First-principles data

Formula, Symmetry, Method, Mean atomic volume [Å^3/atom], measured
RuOs3GeSn3, P1, PBE, 17.4, -
GaAl5PSb5, Pm, PBE, 28.4, -
MgZnF4, I41md, PBEsol, 11.3, -
NiFe, C2/m, PBE, 11.3, NiFe (P4/mmm): volume 11.49 Å³/atom (diffraction)
InGaAl2O6, Cm, MACE-MPA-0 (machine-learned potential), 11.3, -
AlCu, R-3m, MACE-MPA-0 (machine-learned potential), 13.9, AlCu (C2/m): volume 14.03 Å³/atom (diffraction)
OsO2 (osmium dioxide), P4_2/mnm, MACE-MPA-0 (machine-learned potential), 10.9, volume 10.75 Å³/atom (diffraction)
MgZnSn2O6, R3, PBEsol, 11.6, -
CsCl-type GdZn, -, PBEsol, 22.1, volume 23.68 Å³/atom (diffraction)
Zr3Al, Pm-3m, EAM (force field), 22.4, volume 21.18 Å³/atom (diffraction)
CsAgO, I4/mmm, MACE-MPA-0 (machine-learned potential), 28.2, volume 26.96 Å³/atom (diffraction)
In3Al4PAs6, Cm, MACE-MPA-0 (machine-learned potential), 25.4, -
KTlAg6Se4, Cm, r2SCAN, 24.1, -
NaCl-type cesium chloride, -, PBE+D3+SOC, 44.6, volume 43.24 Å³/atom (diffraction)
Pt, Fm-3m, SevenNet-l3i5 (machine-learned potential), 15.7, volume 15.09 Å³/atom (diffraction)
In5GaN6, Cm, PBE, 15.3, -